Simulation summary

## ScAl(BO3)2 (space group R-3, no. 148)
HSE06 results
ΔEf: -3.00 eV/atom

## ErBi (space group Fm-3m)
revTPSS results
volume: 29.9 Å^3/atom
lab value: volume = 29.59 Å³/atom (diffraction)

## HfGeTe3 (space group Pnma, no. 62)
r2SCAN results
volume: 33.5 Å^3/atom

## ErCu2In (space group Fm-3m)
r2SCAN results
remark: 4f levels left out
calculated E_gap: 0.00 eV

## Ca3MgS4 (space group P4/mmm, no. 123)
r²SCAN+rVV10 results
shear modulus: 46 GPa
modulus of elasticity in tension: 112 GPa

## Zr4NiP (space group P4/nbm, no. 125)
r2SCAN results
bulk modulus B0: 134 GPa

## La15Ni8O32 (space group Cm)
r2SCAN results
volume: 13.4 Å^3/atom

## VTe4 (space group P4/mcc, no. 124), chlorine in an interstitial position
r²SCAN+rVV10 results
remark: with the framework broken
binding energy (BE) of one additional Cl atom: -0.38 eV